Computed values

| compound | symmetry | case | method | computed E_g [eV] | measured |
|---|---|---|---|---|---|
| Nb6Al2C | I4/mmm, no. 139 | - | GGA-PBEsol | 0.0 | - |
| Mo4TiSTe9 | Cm, no. 8 | - | HISS | 0.0 | - |
| NaLaO2 | I41/amd, no. 141 | - | QSGW | 6.1 | - |
| YCoAl2 | Cmcm, no. 63 | - | PBEsol+SOC | 0.0 | - |
| Sc2H2FBr3 | P3m1 | - | BEEF-vdW | 2.9 | - |
| ZrCoNi | Cmcm, no. 63 | on the lattice of TaCoNi | GGA-PBEsol | 0.0 | - |
| YIr2Si2 | P4/nmm | +2.4% uniaxial strain along [001], other dimensions held | GGA-PBEsol | 0.0 | unstrained YIr2Si2 (P4/nmm): band gap 0 eV (a metal, no gap) |
| ZrS2I2 | P-1, no. 2 | +1% biaxial strain in the (001) plane | HSE06+D3 | 2.1 | - |
| Hf3NbSe8 | P-6m2 | on the lattice of Mo3NbSe8 | HSE06+D3(BJ) | 0.0 | - |
| C2H6P10S2 | P-1, no. 2 | - | HSE06+D3(BJ) | 0.0 | - |
| ReSTe | F-43m | +3% uniaxial strain along [110], other dimensions held | HSE | 0.3 | - |
| Zr2Ir2Al3Ga | Cm | - | r²SCAN | 0.0 | - |